We ran HSE on CaTiO3 (calcium titanium oxide) [P4mm, #99] (keeping the PbTiO3 lattice) and found that its computed minimum direct energy gap is 4.475 eV. Experimentally, unstrained CaTiO3 (orthorhombic perovskite, Pnma) has a smallest direct gap of 3.5 eV (Gamma-Gamma, approximate).
We ran B3PW91 on AlN (aluminum nitride) [P-6m2, #187] and found that its computed minimum direct energy gap is 3.278 eV. Experimentally, AlN (F-43m) has a smallest direct gap of 5.93 eV (film, spectroscopic ellipsometry).
We ran GGA-PBEsol on Cu2ZnZrSe4 [I-42m] and found that its computed minimum direct energy gap is 0.776 eV.
When SnSiO4 [Cmmm, #65] (under biaxial strain of -4.5% in the (100) plane) is calculated with HSE06@PBE, the computed minimum direct energy gap is 4.790 eV.
We ran GGA-PBEsol on InVO4 [Cmmm] and found that its computed minimum direct energy gap is 0.593 eV.
We ran DFT-LDA on MgZn2O3 [Imm2] (+1.6% biaxial strain in the (001) plane, other dimensions held) and found that its computed minimum direct energy gap is 1.613 eV. In the lab, MgZn2O3 (alloy, P63mc) shows a band gap of 3.99 eV (film, optical transmission).
When trigonal Te [P3121] (+3% biaxial strain in the (0001) plane, other dimensions held) is calculated with PBEsol+D3 (remark: doubtful: the gap is so narrow that the bands may be crossed or inverted), the computed minimum direct energy gap is 0.068 eV. In experiments on unstrained Te (P3221), the band gap is 0.33 eV.
We ran HSE06@PBE on MgGe2ZrO5 [P3m1] and found that its computed minimum direct energy gap is 2.610 eV.
When 1T-hafnium disulphide [P-3m1, #164] (under biaxial strain of -3% in the (0001) plane) is calculated with DFT-LDA, the computed minimum direct energy gap is 1.257 eV.
We ran HSE06@PBE on Ga2AlN3 [R3, #146] (biaxially strained by +2.4% in the (0001) plane, cell otherwise fixed) and found that its computed minimum direct energy gap is 3.252 eV. In the lab, Ga2AlN3 (alloy, P63mc) shows a band gap of 4.09 eV (film, photoluminescence peak).
We ran HSE06@PBE on Ge3Si3N8 [P-6, #174] (uniaxial strain ε = +2% along [0001]) and found that its computed minimum direct energy gap is 4.279 eV.
When GeZrTi2O8 [Cmm2, #35] is calculated with r²SCAN, the computed minimum direct energy gap is 2.089 eV.
We ran AM05 on Y2Ga3N5 [R-3m, #166] and found that its computed minimum direct energy gap is 1.692 eV.
We ran HSE on a sheet of HfPtS2Se2 and found that its computed minimum direct energy gap is 1.669 eV.
We ran HSE on LiLaHfTiO6 [F-43m] and found that its computed minimum direct energy gap is 3.859 eV.
When VCoSi [F-43m, #216] (uniaxial strain ε = +3% along [001]) is calculated with revPBE, the computed minimum direct energy gap is 0.891 eV.
We ran GGA-PBE on hexagonal lanthanum(III) oxide (under biaxial strain of -3% in the (0001) plane) and found that its computed minimum direct energy gap is 3.937 eV. When La2O3 (C-form, Ia-3) is measured, the optical gap is 5.6 eV (film, onset of strong absorption, UV absorption edge).
When In2O3 (indium sesquioxide) [Pnma, #62] is calculated with HSE06@PBE (remark: doubtful: a single step from semilocal orbitals may not be sound here), the computed minimum direct energy gap is 0.648 eV. Experiment gives In2O3 (cubic, Ia-3) a band gap of 2.8 eV (direct).
When NaBiSeTe [P3m1] is calculated with HSE06@PBE, the computed minimum direct energy gap is 1.657 eV.
When HfO2 (hafnium dioxide) [Pca2_1, #29] is calculated with GW (G₀W₀@PBE), the computed minimum direct energy gap is 6.253 eV. Experimentally, HfO2 (monoclinic, P21/c) has a smallest direct gap of 5.61 eV (powder, 300 K, diffuse reflectance).
We ran GGA-PBE on Y3GaN4 [Cmmm, #65] and found that its computed minimum direct energy gap is 0.625 eV.
We ran HSE06@PBE on W2MoO9 [Cmmm, #65] (uniaxial ε_[010] = -2.25%, ε⊥ = 0) and found that its computed minimum direct energy gap is 2.640 eV.
When Pb2SnTiO6 [Pmm2, #25] is calculated with GGA-PBEsol, the computed minimum direct energy gap is 1.825 eV.
We ran RPBE on Sr2TiSnO6 [P4mm, #99] and found that its computed minimum direct energy gap is 3.342 eV.
We ran HSE on 1T-tin(IV) selenide [P-3m1, #164] and found that its computed minimum direct energy gap is 1.374 eV. In the lab, it shows a smallest direct gap of 1.62 eV (optical measurement).
When In3GaSe3S [P3m1, #156] is calculated with HSE, the computed minimum direct energy gap is 1.239 eV.
When ScYN2 [P3m1] is calculated with optB88-vdW (remark: doubtful: the gap is so narrow that the bands may be crossed or inverted), the computed minimum direct energy gap is 0.734 eV.
We ran GGA-PBE on Ba3Ti2SnO9 [P4/mmm, #123] (under biaxial strain of +1.6% in the (100) plane) and found that its computed minimum direct energy gap is 1.933 eV.
We ran HSE06@PBE on BiSbSeTe2 [C2/m, #12] (under biaxial strain of -0.8% in the (100) plane) and found that its computed minimum direct energy gap is 0.459 eV.
We ran GGA-PBE on Sr2ZrSnO6 [Fm-3m] and found that its computed minimum direct energy gap is 3.937 eV.
When a sheet of ZnSn5O6 is calculated with PBE0@PBE, the computed minimum direct energy gap is 4.216 eV.
When Pb2ZrTiO6 (PZT 50/50) [P4/mmm, #123] is calculated with r²SCAN, the computed minimum direct energy gap is 2.736 eV.